Simulation summary

When ReMo5LaSe2S6 (No. 1) is calculated with r²SCAN, the density is 6.57 g/cm3 and the energy of cohesion is 5.21 eV per atom.

We ran HSE on SnZn2P2Te (No. 119) and found that its assured n-type complexity factor calculated with the HSE06 hybrid functional is 0.9, its assured electron DOS mass m_de calculated with the HSE06 hybrid functional is 0.12 m₀, its HSE06 minimum same-k energy spacing from the lowest conduction band to the next near the conduction band minimum (up to 5 eV) is 0.38 eV and its averaged effective mass of the heavier carrier type with the HSE06 hybrid functional is 0.35 m₀.

We ran r²SCAN on ZnCd2HgSb4 (No. 4) and found that its formation energy from the elements is -0.05 eV per atom.

We ran r²SCAN on BN (No. 194) and found that its cell volume per atom is 9.3 A^3/atom. When it is measured, the volume is 9.04 Å³/atom (diffraction).

When a (211)-oriented SnHfO4 surface (No. 14) is calculated with r²SCAN, the E_vac − E_VBM is 7.11 eV.

We ran r²SCAN on a (11-20)-oriented Be2Ni2Si surface (No. 156) (no spin) and found that its specific surface energy is 2.08 J/m2.

When TiHgCu2Te4 (No. 111) (temperature: 600, bands: hse06, carriers: holes, doping: 19) is calculated with perturbation theory (r2SCAN), the AMSET input high-frequency relative permittivity is 9.2.

When TlScS2 (R-3m) is calculated with r2SCAN+rVV10, the magnetization M is 0.00 μB per atom.

When a (11-1)-oriented Sc2LaBaTlSe2S4 surface (No. 9) is calculated with r²SCAN, the specific surface energy is 0.50 J/m2.

When Al3GaSb4 (No. 215) (temperature: 300) is calculated with Boltzmann equation in r2SCAN+rVV10, the average κ_L at 300 K (BTE, r2SCAN) is 41.29 W m⁻¹ K⁻¹, the lowest principal lattice thermal conductivity at 300 K from the phonon Boltzmann equation with r2SCAN force constants is 41.29 W m⁻¹ K⁻¹, the lattice thermal conductivity anisotropy ratio κ_max/κ_min at 300 K (BTE, r2SCAN) is 1.00, the mode-averaged phonon linewidth normalized by frequency at 300 K in r2SCAN with van der Waals corrections is 0.3 % and the proportion of κ_L due to wave-like phonon tunnelling at 300 K (Boltzmann equation, r2SCAN) is 0.39 %.

We ran r²SCAN on TlGdTi2O6 (Pmc21) and found that its bulk modulus is 136 GPa.

We ran r²SCAN on SnBeSiO5 (No. 11) and found that its density is 4.17 g/cm3, its decomposition energy ΔE_d (compound minus competing phases) is 139 meV/atom and its energy of cohesion is 5.66 eV per atom.